{"formula": "(Zn, Zr) co-doped layered hexagonal AlN with 25% Zn and 25% Zr on the cation sites, layers held flat", "case": "fully relaxed, single Al₂₄Zn₁₂Zr₁₂N₄₈ SQS", "xc": "r2SCAN+rVV10", "remark": "not checked against measurements", "a lattice parameter [angstrom]": 3.452, "c-axis lattice parameter [angstrom]": 4.424}
{"formula": "8-formula-unit anatase TiO₂ cell containing 4 Ga_Ti and 2 oxygen vacancies (V_O)", "case": "lowest-energy config. found, stress σ = 0, s.g. P1, ideal anatase axes a ≤ b", "xc": "LDA", "remark": "not checked against measurements; the anatase cell is probably only metastable; the anatase cell is partly reconstructed", "unit cell parameter a [angstrom]": 3.354, "lattice parameter b [angstrom]": 3.716, "c-axis lattice constant [angstrom]": 9.962, "volume per f.u. [Å³]": 31.03, "maximum deviation from 90° of the angles between lattice vectors [°]": 1.4}
{"formula": "La/Ta co-substituted Pca2₁ HfO₂ (La on 12.5% of cation sites, Ta on 12.5% of cation sites)", "case": "fully relaxed, single Hf₂₄La₄Ta₄O₆₄ SQS", "xc": "LDA", "remark": "not checked against measurements; the polar phase is strongly distorted", "a lattice parameter [angstrom]": 5.219, "lattice constant b [angstrom]": 5.051, "c-axis lattice parameter [angstrom]": 5.064}
{"formula": "ThCr2Si2-type Ir₂YSi₂", "experiment": "a = 4.048 Å (ThCr2Si2-type (low-temperature polymorph), 300 K, powder XRD)", "xc": "r²SCAN", "unit-cell parameter a [angstrom]": 4.0633, "c-axis lattice parameter [angstrom]": 9.9299}